Computed values

Ta6VFe (Fmmm) | optPBE-vdW | calculated bandgap: 0.00 eV
RhCu2 (Cmcm) | MACE-MPA-0 (machine-learned potential) | atomic volume: 12.8 Å³ per atom
h-BN (P6_3/mmc), +1.5% [1-100] uniaxial strain | r2SCAN+rVV10 (remark: doubtful) | direction-averaged hole mass m_h (harmonic mean): 1.012 m_e
Ti3Cu (Pm-3m) | r2SCAN | atomic volume: 15.6 Å³ per atom; vs lab value: Ti3Cu (P4/mmm): volume = 15.53 Å³/atom (diffraction)
NbVB2 (P2_1/m), ordered, space group P21/m, 40% unlike pairs | PBEsol | DOS near E_F (about ±0.4 eV): 0.300 states/eV per atom | ΔE vs. Amm2 order: 4.123 meV atom⁻¹
ScSb3Se4TeS (Pm), at 4.5 GPa | HSE06+D3 | atomic volume: 24.5 Å³ per atom
Y3Ir (Cmcm), at a pressure of 8 GPa | r2SCAN+rVV10 | DOS near E_F (about ±0.2 eV): 0.895 states/eV per atom
Na2AlH5 (P4/mmm), (110)-plane biaxial strain: +3.6% | r2SCAN+rVV10 | calculated smallest valence-to-conduction band gap at the same k-point: 2.512 eV